Calculated properties

According to PBE, cubic Ni3Fe [No. 225] has a density of 8.582 g/cm^3, an avg. NN distance rNN of 2.443 Å, a lattice parameter a of 5.641 Å and a smallest separation between any nickel atom and another atom of 2.443 Å.
According to PBEsol, monoclinic Ga2Al2N3Sb [No. 6] has a density of 4.771 g/cm^3, an avg. NN distance rNN of 1.981 Å, a lattice parameter a of 5.146 Å, a unit cell dimension b of 3.231 Å, a c of 7.483 Å and a conventional unit-cell parameter β of 92.09 degrees.
At the PBE level, L12 PdFe3 shows a density of 8.792 g/cm^3, an avg. NN distance rNN of 2.635 Å, a lattice parameter a of 3.726 Å and an avg. NN distance at the Fe site (12 neighbors) of 2.635 Å. Measurements on it find a = 3.818 Å (diffraction).
According to PBEsol, BaCd2PSb [P3m1] has a density of 6.048 g/cm^3, an avg. NN distance rNN of 2.851 Å, a lattice parameter a of 4.583 Å, a c of 7.771 Å and an avg. NN distance at the Ba site (12 neighbors) of 3.637 Å.
According to PBEsol, monoclinic ordered Cd0.5Hg0.5Se [No. 8] has a density of 6.862 g/cm^3, an avg. NN distance rNN of 2.641 Å, a lattice parameter a of 22.40 Å, a unit cell dimension b of 4.329 Å, a c of 7.476 Å and a conventional unit-cell parameter β of 109.4 degrees.
According to LDA, cubic SrTiO3 (Pmmm initial structure) has a density of 5.291 g/cm^3, an avg. NN distance rNN of 2.091 Å, a lattice parameter a of 3.862 Å and a smallest separation between any titanium atom and another atom of 1.931 Å. Measurements on it find a density of 5.1 g/cm³ (synthetic, specific gravity) and a = 3.905 Å (cubic perovskite, bulk).
At the PBEsol level, cubic SiGa [No. 216] shows a density of 3.733 g/cm^3.
At the PBEsol level, trigonal ScGaSb2 [No. 156] shows a density of 4.671 g/cm^3, an avg. NN distance rNN of 2.701 Å, a lattice parameter a of 4.396 Å, a c of 7.608 Å and an avg. NN distance at the Sc site (4 neighbors) of 2.817 Å.